Computed values

zinc-blende GaAs (space group F-43m)
functional: bond-order (force field)
remark: without LO-TO splitting
highest Γ-point phonon frequency: 305 cm⁻¹
measured: highest zone-centre phonon 269 cm⁻¹ (far-infrared ellipsometry)